Simulation summary

NbSnS2Se2 (space group P-3m1), neutral Se vacancy, 24-atom cell by HSE06+D3(BJ) → density of states N(E) averaged over approximately E_F ± 0.4 eV 0.128 states/eV per atom
AuSn (space group Pnma), (100) surface plane, film thickness 8.7 Å by HSE → calculated energy gap 0.00 eV [expt.: bulk AuSn (B8_1, P63/mmc): band gap 0 eV (a metal, no gap)]
TiSi2-type RuAl₂, point defect Sb_{Al}, 1 of 16 replaced by r²SCAN → lattice parameter a 4.734 Å, b-axis length 8.068 Å, lattice parameter c 8.878 Å, average distance from the impurity site to the 10 nearest atoms 2.727 Å, volume change per atom 2.798 %
VCrFe₂ (space group F4̄3m), (110) surface plane, film thickness 4.0 Å by GGA-PBEsol → magnetic moment per atom 0.59 Bohr magnetons per atom
NiCu₂Al (space group R3m) by HSE (remark: doubtful: it includes the strain energy of another functional's geometry) → E_form -0.09 eV atom⁻¹
MnFeB₃ (space group Cmcm), (001) surface plane, film thickness 7.4 Å by r²SCAN+rVV10 → calculated energy gap 0.00 eV
Mo₂Co₃Si₄ (space group Imm2) by GGA-PBEsol → E_form -0.41 eV atom⁻¹
NiWO₄ (space group P2/c) by HISS (remark: not the ground state) → calculated maximum gap around the Fermi energy 4.552 eV, calculated highest occupied to lowest unoccupied eigenvalue gap 4.552 eV, largest local magnetic moment (spin contribution) 1.782 μ_B [expt.: band gap 3.0 eV (monoclinic wolframite, powder, 300 K, optical absorption), ordered moment 2.25 μB (single crystal, for Ni, single-crystal neutron diffraction)]